crystal	symmetry	theory	bulk modulus [GPa]	experimental value
YSc$_{3}$Zr$_{2}$N$_{6}$	C2/m	r²SCAN	218	-
Sr2Ca3Zn4	P21/c	r²SCAN	27	-
Ag$_{2}$(NH$_{3}$)$_{4}$SO$_{4}$	P-42$_{1}$c	r2SCAN+rVV10	32	-
MnPd$_{6}$Zn	P4/mmm	r²SCAN	166	-
NaCl-type ThN	-	r²SCAN	187	bulk modulus = 175 GPa (NaCl-type, synchrotron XRD)
La8RhIr4	R-3m	r²SCAN	43	-
MgAgAu$_{2}$Zn	P2$_{1}$/m	r²SCAN	103	-
Sr$_{3}$CdIrO$_{6}$	R-3c	r²SCAN	116	-
Ru$_{2}$CrGa	P4/mmm	r²SCAN	238	-
MgCd$_{2}$O$_{3}$	P-3m1	r²SCAN	152	-
BaSr6Zn2	C2/m	r²SCAN	15	-
ZnSnSb$_{2}$	P-4m2	r2SCAN+rVV10	50	ZnSnSb2 (I-42d): bulk modulus = 52.6 GPa (polycrystal, from pulse-echo speeds of sound extrapolated to zero porosity)
La$_{4}$N$_{2}$S$_{3}$	C2/m	r2SCAN+rVV10	61	-
ordered Hf$_{0.5}$Zr$_{0.5}$Ir$_{3}$	P4/mmm	r²SCAN	296	-
NaTi2Cl6	C2/m	r2SCAN+U	26	-
C$_{11}$H$_{13}$NO	P2$_{1}$	r2SCAN+rVV10	11	-
Mg$_{2}$Nb$_{2}$O$_{7}$	C2/m	r²SCAN	110	-
MgFe$_{2}$Al$_{9}$	P6/mmm	r²SCAN	77	-
CaYNi$_{2}$P$_{2}$	P-3m1	r²SCAN	110	-
CsCuO$_{2}$	Cmcm	r²SCAN	35	-
LaYPSe	R3m	r2SCAN+rVV10	82	-
Y$_{5}$Sn$_{3}$Se	P6$_{3}$/mcm	r²SCAN	70	-
Sr$_{2}$WN$_{3}$	P-1	r²SCAN	88	-
NiWO4	P2/c	r2SCAN+U	175	bulk modulus = 137 GPa (monoclinic wolframite, powder, high-pressure synchrotron XRD)